Ge3Sn6C [R3m], at 6 GPa; LDA; cell volume per atom: 23.8 Å3/atom
Ba9TeSe2 [C2/m]; GGA-PBEsol; crystallographic density D_x: 4.086 g/cm^3; average nearest-neighbor distance: 3.554 angstrom; unit-cell parameter a: 7.803 angstrom; b lattice parameter: 13.51 angstrom; lattice parameter c: 12.01 angstrom; conventional-cell β: 102.4 deg
LaZnN [P42/mmc]; optB88-vdW; theoretical VBM–CBM gap: 0.00 eV
GaN (gallium(III) nitride), uniaxial strain ε = +1.2% along [11-20]; GGA-PBEsol; cell volume per atom: 11.4 Å3/atom; vs experimental value: unstrained GaN (P63mc): volume = 11.52 Å³/atom (diffraction)